Computed values

SnInNi2 (space group Fm-3m), biaxially strained by +2% in the (001) plane by DFT (PBE) → electronic density of states near the Fermi level (within about 0.2 eV) 0.348 states/eV per atom, mean Fermi velocity ⟨v_F⟩ 7.455 10⁵ m/s, energy difference ΔE with respect to the unstrained lattice 3.929 meV/atom, average in-plane stress (σ_xx + σ_yy)/2 (tensile > 0) 2.208 GPa
Co3Ir (space group Pmm2) by DFT (r2SCAN) → electronic density of states near the Fermi level (within about 0.2 eV) 0.814 states/eV per atom, near-E_F spin polarization -43.28 %, highest spin moment of any atom 2.070 Bohr magnetons
GaLi3 (space group Fm-3m), ε_[111] = -1%, uniaxial by rev-vdW-DF2 → electronic density of states near the Fermi level (within about 0.2 eV) 0.399 states/eV per atom, mean Fermi velocity ⟨v_F⟩ 8.067 10⁵ m/s
tetrataenite (FeNi), uniaxial [100] strain of +1.5%, laterally clamped by TPSS → electronic density of states near the Fermi level (within about 0.2 eV) 0.614 states/eV per atom, mean Fermi velocity ⟨v_F⟩ 4.869 10⁵ m/s, near-E_F spin polarization -41.74 %, highest spin moment of any atom 2.610 Bohr magnetons [measured: unstrained FeNi (alloy, Fm-3m): ordered moment = 2.6 μB (for Fe, neutron diffuse scattering)]
SnInPd3Ni3 (space group Pmm2) by DFT (r2SCAN) → electronic density of states near the Fermi level (within about 0.2 eV) 0.662 states/eV per atom, near-E_F spin polarization -38.97 %, highest spin moment of any atom 0.999 Bohr magnetons
GaGeSbTe4 (space group I-4m2) by revPBE → electronic density of states near the Fermi level (within about 0.2 eV) 0.454 states/eV per atom
CrTi2Zr2N5 (space group Immm), ε_[100] = +4.5%, uniaxial by rSCAN → electronic density of states near the Fermi level (within about 0.2 eV) 0.362 states/eV per atom, near-E_F spin polarization 9.43 %, highest spin moment of any atom 2.898 Bohr magnetons
InAlNSb (space group Pmm2) by revPBE → electronic density of states near the Fermi level (within about 0.2 eV) 0.300 states/eV per atom
B2 PtSc by DFT (PBE) → electronic density of states near the Fermi level (within about 0.2 eV) 0.629 states/eV per atom, mean Fermi velocity ⟨v_F⟩ 6.868 10⁵ m/s
hcp Ag (space group P63/mmc), -0.75% biaxial strain in the (11-20) plane by DFT (r2SCAN) → electronic density of states near the Fermi level (within about 0.2 eV) 0.275 states/eV per atom, mean Fermi velocity ⟨v_F⟩ 13.74 10⁵ m/s
NiMnCoFe (space group Pmmm), ε_[100] = +2%, uniaxial by DFT (LDA) → electronic density of states near the Fermi level (within about 0.2 eV) 1.520 states/eV per atom, mean Fermi velocity ⟨v_F⟩ 2.343 10⁵ m/s, near-E_F spin polarization 38.43 %, highest spin moment of any atom 1.636 Bohr magnetons
NiSbS2Te2 (space group P-6m2) by DFT (PBEsol) → electronic density of states near the Fermi level (within about 0.2 eV) 0.526 states/eV per atom
SnZnAsSb (space group R3m), uniaxial [1-100] strain of +2%, laterally clamped by DFT (PBEsol) (remark: doubtful) → electronic density of states near the Fermi level (within about 0.2 eV) 0.053 states/eV per atom
NiPtIr2Ge4 (space group Pm) by DFT (PBE) → electronic density of states near the Fermi level (within about 0.2 eV) 0.196 states/eV per atom
Sn2Zr2SSe7, sheet, +1.2% in-plane uniaxial strain perpendicular to the shortest lattice vector by WC → electronic density of states near the Fermi level (within about 0.2 eV) 0.198 states/eV per atom
L12 ScIr3 (space group Pm-3m) by DFT (PBEsol) → electronic density of states near the Fermi level (within about 0.2 eV) 1.011 states/eV per atom, mean Fermi velocity ⟨v_F⟩ 4.074 10⁵ m/s
NaO (space group P4_2/mmc) by DFT (r2SCAN) → electronic density of states near the Fermi level (within about 0.2 eV) 0.583 states/eV per atom, mean Fermi velocity ⟨v_F⟩ 2.361 10⁵ m/s
LaAu3SiAl (space group P2/m) by DFT (PBEsol) → electronic density of states near the Fermi level (within about 0.2 eV) 0.361 states/eV per atom
MoSnTe4 (space group P2/m) by r2SCAN+rVV10 → electronic density of states near the Fermi level (within about 0.2 eV) 0.601 states/eV per atom
Pd6Ge2Si (space group P-6), biaxially strained by -3.6% in the (0001) plane by DFT (PBEsol) → electronic density of states near the Fermi level (within about 0.2 eV) 0.223 states/eV per atom, energy difference ΔE with respect to the unstrained lattice 15.41 meV/atom, average in-plane stress (σ_xx + σ_yy)/2 (tensile > 0) -4.911 GPa
Cu3Ni (space group Cmmm), at 3 gigapascals by DFT (r2SCAN) → electronic density of states near the Fermi level (within about 0.2 eV) 0.475 states/eV per atom, mean Fermi velocity ⟨v_F⟩ 5.854 10⁵ m/s
Hf5CN4 (space group R-3m), biaxially strained by -3.6% in the (0001) plane by DFT (PBE) → electronic density of states near the Fermi level (within about 0.2 eV) 0.266 states/eV per atom
Ni2CoSi6 (space group P-3m1) by DFT (PBE) → electronic density of states near the Fermi level (within about 0.2 eV) 0.200 states/eV per atom
Ir2CoSi6 (space group P-3m1) by DFT (PBE) → electronic density of states near the Fermi level (within about 0.2 eV) 0.328 states/eV per atom